Simulation summary

compound & symmetry & case & method & work function [eV] & experimental value \\
\hline
Zr$_3$BSe$_2$ & P6$_3$/mmc & (10$\bar{1}$0) face & r2SCAN meta-GGA & 3.91 & - \\
Li2Pd2H3 & Cmmm & (021) surface & r2SCAN meta-GGA & 2.95 & - \\
DyGaSn & Cmcm & (130) surface & r2SCAN meta-GGA & 4.14 & - \\
lanthanum tritelluride & Cmcm & (010) face & r2SCAN meta-GGA & 5.22 & LaTe3 (Cmcm): work function 4.7 eV (film, 20 nm, (010) face, Kelvin probe force microscopy immediately after exfoliation) \\
ScTiRu$_2$ & P4/mmm & (112) face & DFT (PBEsol) & 3.78 & - \\
LiRh$_2$Ga$_3$ & P$\bar{3}$m1 & (01$\bar{1}$2) face & DFT (PBEsol) & 4.49 & - \\
DyPtAl & Pnma & (100) face & r2SCAN meta-GGA & 2.81 & - \\
W$_3$Ge & Pm$\bar{3}$n & (211) face & r2SCAN meta-GGA & 4.37 & - \\